{"compound": "VAg5Zn4", "space_group": "P4/mmm", "method": "HSEsol", "net magnetization [μB/atom]": 0.3}
{"compound": "Ba4Cu2S5O", "space_group": "C2/m", "method": "PBEsol", "remark": "doubtful", "orientationally averaged effective hole mass (harmonic average) [m_0]": 0.227}
{"compound": "triclinic AlGaSTeSe", "space_group": "P1, triclinic", "system": "P1 order with 43% unlike pairs", "method": "PBEsol", "energy relative to the P1 ordering with 71% unlike pairs [meV per atom]": 4.611}
{"compound": "Pt3S3TeSe2", "space_group": "Cm", "system": "-0.8% biaxial strain in the (001) plane", "method": "HSE06", "calculated bandgap energy [eV]": 0.0}
{"compound": "tetragonal Al8Ga4PtCoLa2", "space_group": "I4/mmm, tetragonal", "method": "r2SCAN", "compression modulus [GPa]": 99}
{"compound": "Cu2HgSiS2TeSe", "space_group": "P1", "system": "-4.5% biaxial strain in the (001) plane", "method": "r2SCANh", "calculated bandgap energy [eV]": 1.3}
{"compound": "orthorhombic intermetallic Li7Cu", "space_group": "Pmmm, orthorhombic", "method": "r2SCAN", "E_form [eV per atom]": 0.0}
{"compound": "cubic intermetallic MoRu12", "space_group": "Im-3, cubic", "system": "+1.5% biaxial strain in the (001) plane, other dimensions held", "method": "r2SCAN", "electronic DOS in a window of about ±0.4 eV centered on the Fermi energy [states/eV per atom]": 1.117, "E_strain [meV per atom]": 12.83, "half-trace of the in-plane stress tensor (compression negative) [GPa]": 9.545}
{"compound": "tetragonal CdPdLa2Sb2O2", "space_group": "P-4m2, tetragonal", "method": "BLYP", "calculated bandgap energy [eV]": 0.0}
{"compound": "monoclinic CdBaGeS4", "space_group": "P21/m, monoclinic", "method": "DSH", "calculated smallest direct gap [eV]": 3.619, "median optical excitation energy [eV]": 7.651, "observed": "CdBaGeS4 (orthorhombic, Fdd2): band gap = 2.58 eV"}
{"compound": "HfTiNbSn", "space_group": "P4mm", "system": "+0.8% biaxial strain in the (001) plane", "method": "PBEsol", "volume [Å³ per atom]": 19}
{"compound": "triclinic C24H15F6O8BiS8", "space_group": "P-1, triclinic", "method": "r2SCAN+rVV10", "volume [Å³ per atom]": 11}
{"compound": "orthorhombic AlZn2NO2", "space_group": "Cmc21, orthorhombic", "method": "HSE06", "calculated smallest direct gap [eV]": 3.273, "orientationally averaged effective hole mass (harmonic average) [m_0]": 1.012}
{"compound": "BaBi2Al2O7", "space_group": "R32", "method": "PBEsol+D3", "remark": "doubtful", "orientationally averaged effective hole mass (harmonic average) [m_0]": 1.709}
{"compound": "monoclinic C5H5FIN", "space_group": "P21/m, monoclinic", "method": "HSE06+D3", "lattice parameter along the a axis [Å]": 6.795, "unit-cell parameter b [Å]": 6.327, "lattice parameter c [Å]": 8.718, "ρ [g/cc]": 2.061, "average nearest-neighbor distance ⟨dNN⟩ [Å]": 1.210, "angle β between the conventional lattice vectors a and c [°]": 104.6}
{"compound": "cubic intermetallic Be4FePb", "space_group": "F-43m, cubic", "method": "BEEF-vdW", "lowest optical-branch frequency at the BZ center (negative for an imaginary mode) [1/cm]": 152.3}
{"compound": "tetragonal intermetallic HfCr4Ga3", "space_group": "P4/mmm, tetragonal", "method": "r2SCAN", "lowest optical-branch frequency at the BZ center (negative for an imaginary mode) [1/cm]": 83.96}
{"compound": "Mo2W2S7Te", "space_group": "P3m1", "system": "+1.6% uniaxial strain along [11-20]", "method": "GFN1-xTB (tight binding)", "average electron effective mass [m_0]": 0.57}
{"compound": "C4H10N2O4", "space_group": "P212121", "method": "HSE06+D3", "calculated smallest direct gap [eV]": 6.717, "orientationally averaged effective hole mass (harmonic average) [m_0]": 4.730, "observed": "optical gap = 5.1 eV (single crystal, UV-vis absorbance and diffuse reflectance edge)"}
{"compound": "CsK3S2", "space_group": "P-4m2", "method": "r2SCAN", "elastic stiffness coefficient c13 [GPa]": 11.78, "elastic stiffness coefficient c33 [GPa]": 31.71, "elastic stiffness coefficient c44 [GPa]": 4.41, "Hill-averaged Poisson ratio": 0.340, "aggregate compressional wave velocity VP [km/s]": 3.413, "shear sound speed (polycrystalline) [km/s]": 1.681}
{"compound": "monoclinic Cd3PCl3", "space_group": "Pm, monoclinic", "method": "r2SCAN+D4", "orientationally averaged effective hole mass (harmonic average) [m_0]": 0.384}
{"compound": "tetragonal barium niobium oxide (Ba2NbO4)", "space_group": "I4/mmm, tetragonal", "method": "SevenNet-0 (machine-learned potential)", "lowest optical-branch frequency at the BZ center (negative for an imaginary mode) [1/cm]": 74.77}
{"compound": "monoclinic CdGeZn2O4", "space_group": "P2/m, monoclinic", "method": "r2SCAN", "calculated bandgap energy [eV]": 1.1}
{"compound": "monoclinic In2MgSe2Te2", "space_group": "C2, monoclinic", "system": "-3.6% biaxial strain in the (001) plane", "method": "PBEsol", "calculated bandgap energy [eV]": 0.8}